First-principles data

Boltzmann equation in r2SCAN+U predicts that Cu6PbO8 (Fm-3m) (temperature: 300, grain: 50) (remark: without scattering by spins) has a κl,avg (300 K, phonon BTE, r2SCAN+U) of 15.47 W/m·K, a lattice thermal conductivity along the least conductive direction at 300 K (BTE, r2SCAN+U) of 15.47 W/m·K, a ratio of κph along the most conductive direction to that along the least conductive (300 K, Boltzmann equation, r²SCAN+U) of 1.00 and an average lattice thermal conductivity at 300 K for a grain size of 50 nm (r2SCAN+U) of 5.8 W/m·K.
DFT-r2SCAN gives SrLaO4 (Cm) (remark: the magnetic order is undecided) a largest atom-resolved magnetic moment of 0.32 μ_B, a spontaneous magnetization of 0.12 T and a lowest energy among non-FM spin configurations, referenced to FM of 0.0 meV per magnetic atom.
Boltzmann equation in PET-OMat, on a structure that the potential relaxed and DFT didn't predicts that AlNiO2 (R-3m) (temperature: 300) has a mean phonon thermal conductivity κph at 300 K from the Peierls-Boltzmann equation with a learned interatomic potential of 31.42 W/m·K, a MLIP-BTE lattice thermal conductivity κL in the best-conducting direction at 300 K of 38.35 W/m·K, a smallest principal value of the MLIP-based BTE lattice thermal conductivity tensor at 300 K of 27.96 W/m·K, a κph anisotropy ratio (max/min, 300 K, MLFF + BTE) of 1.37, a MLIP-BTE average κ_lat at 300 K with no isotope scattering of 32.11 W/m·K and a mean ratio of phonon linewidth to phonon frequency at 300 K from the Boltzmann equation with MLIP force constants of 5.45 %.
DFT-r2SCAN gives SnAl2O5 (C2/c) a net magnetization of 0.00 μB/atom.
DFT-r2SCAN gives V3Nb2Si (P63/mmc) a V/N of 14.7 A^3/atom.
DFT-HSE06 gives rutile SnO2 (P42/mnm) (temperature: 300) a phonon thermal conductivity along c at 300 K from Boltzmann transport calculations with the HSE06 hybrid functional of 61.13 W/m·K. Measurements on it find a thermal conductivity of 98 W/(m K) (along c, 300 K).
r2SCAN+rVV10 predicts that MoB2S4 (P-6m2) has a mean free path above which phonons carry half of the heat at 300 K (Boltzmann transport, r²SCAN) of 192.1 nm, a lattice contribution to the thermal conductivity at 300 K (directional average, single isotope per element, r2SCAN + BTE) of 102.99 W/m·K and a four-phonon (4ph) share of scattering among the phonons responsible for heat transport at 300 K from the Peierls–Boltzmann equation in r2SCAN of 2.0 %.
r2SCAN+U predicts that NbFeBiNaO6 (R3) has a mass density of 6.37 g cm⁻³ and an energy relative to competing phases of 36 meV/atom.
DFT-HSE06 gives GaSc2KO5 (P63/mmc) a formation enthalpy of -2.82 eV per atom.
derived from AMSET without the carriers' screening of phonons (r2SCAN's bands fitted to HSE06's, with spin-orbit coupling), and from the phonons' Boltzmann equation (r2SCAN+rVV10) predicts that TaAu3Te4 (P-43m) (temperature: 300) has a maximum p-type thermoelectric figure of merit at 600 K (κL scaled from 300 K) of 1.03.
r2SCAN+rVV10 predicts that spinel zinc thioaluminate has a net magnetization of 0.00 μB/atom.
DFT-r2SCAN predicts that a NiLaSi(101) slab (I41md) (no spin) has a surface energy of 1.33 J/m².
r2SCAN+rVV10 predicts that ordered Cd0.5Zn0.5Sb2 (P21/c) has a bulk elastic modulus of 43 GPa.
DFT-r2SCAN predicts that ordered K0.5Li0.5Si (I41/acd) has a V/N of 28.7 A^3/atom.
r2SCANh predicts that Ag3CuMg4Sb4 (I-4m2) has a formation enthalpy of -0.30 eV per atom.
Boltzmann equation in r2SCAN predicts that ZnO (F-43m) (temperature: 300) has an average lattice thermal conductivity at 300 K from the Boltzmann transport equation with r2SCAN of 52.95 W/m·K, a minimum over directions of the lattice thermal conductivity κl at 300 K from r2SCAN Boltzmann transport of 52.95 W/m·K, a κL,max/κL,min at 300 K (r2SCAN, BTE) of 1.00, a mean fractional phonon linewidth at T = 300 K from r²SCAN Boltzmann transport calculations of 0.72 % and a r2SCAN BTE coherent share of κ_lat at 300 K of 0.50 %. Experimentally, ZnO (wurtzite, P63mc) has a thermal conductivity of 60 W/(m K) (300 K).
DFT-r2SCAN gives W2VTiC4 (P-3m1) a mass density of 10.80 g cm⁻³, an energy relative to competing phases of 86 meV/atom, an energy of cohesion of 7.38 eV per atom and a N(EF) of 0.29 per eV per atom.
DFT-r2SCAN predicts that an Os7NiLa4(0001) slab (R-3m) (no spin) has an electron work function of 2.25 eV.
DFT-r2SCAN predicts that an Al10ZnO16(10-11) slab (R3m) (remark: may be polar) has a surface energy of 1.75 J/m².
DFT-HSE06 gives RuTeSe (Pmn21) a calculated direct band gap of 1.73 eV, a mass density of 8.38 g cm⁻³ and an energy relative to competing phases of 30 meV/atom.
DFT-HSE06 gives Mg6ZrS8 (Fm-3m) a calculated VBM–CBM gap of 3.01 eV.
DFT-r2SCAN gives MgB2C2N2 (P-3m1) a V/N of 6.7 A^3/atom.
r2SCAN+U predicts that rhombohedral lanthanum chromite has a negative of the reaction energy with ice of 0.09 eV per molecule.
r2SCAN+rVV10 gives ThSrAsP (R3m) a mass density of 6.23 g cm⁻³, an energy relative to competing phases of 2 meV/atom and an energy of cohesion of 5.33 eV per atom.
revTPSS gives Zn2Cu3Ni (P4/mmm) a formation enthalpy of -0.12 eV per atom.
DFT-r2SCAN predicts that a ScGe3(151) slab (Cmcm) has an electron work function of 4.44 eV.
DFT-r2SCAN predicts that AlN (aluminum nitride) (Pbam) has a bulk elastic modulus of 207 GPa. When AlN (wurtzite, P63mc) is measured, the bulk modulus is 207.9 GPa.
DFT-r2SCAN gives Al3Ga4ZnCu4 (P-43m) a net magnetization of 0.00 μB/atom.
Boltzmann equation in r2SCAN predicts that MgAs2O6 (P-31m) (temperature: 300) has an average lattice thermal conductivity at 300 K from the Boltzmann transport equation with r2SCAN of 19.73 W/m·K, a minimum over directions of the lattice thermal conductivity κl at 300 K from r2SCAN Boltzmann transport of 9.39 W/m·K, a κL,max/κL,min at 300 K (r2SCAN, BTE) of 2.65, a mean fractional phonon linewidth at T = 300 K from r²SCAN Boltzmann transport calculations of 0.89 % and a r2SCAN BTE coherent share of κ_lat at 300 K of 1.44 %.
r2SCAN+rVV10 gives Ca6N2Te3 (R-3c) a formation enthalpy of -1.58 eV per atom.
Boltzmann equation in r2SCAN, with Be's mass set to 72 predicts that BeTe (beryllium telluride) (F-43m) (temperature: 300, mass of: Be, mass: 72.0) has a share of κ_lat due to interband phonon tunnelling at 300 K (r2SCAN, Boltzmann equation, mass substitution on one element) of 0.25 %, a four-phonon contribution to the total scattering rate of heat-carrying phonons at 300 K with one element's mass modified (BTE, r2SCAN) of 9.6 %, a κ-weighted median phonon MFP at 300 K with mass substitution on one element (Boltzmann transport, r2SCAN meta-GGA) of 101.6 nm, a lattice thermal conductivity along the a axis at 300 K from the Boltzmann transport equation in r2SCAN with the atomic mass of one element changed of 33.09 W/m·K, a b-axis lattice thermal conductivity at 300 K (BTE, r2SCAN) with the atomic mass of one element changed of 33.09 W/m·K and a c-axis lattice thermal conductivity at 300 K from the Boltzmann transport equation in r2SCAN with the atomic mass of one element altered of 33.09 W/m·K.
DFT-r2SCAN predicts that SrBeAl(BO3)2F (R3) has a V/N of 13.0 A^3/atom.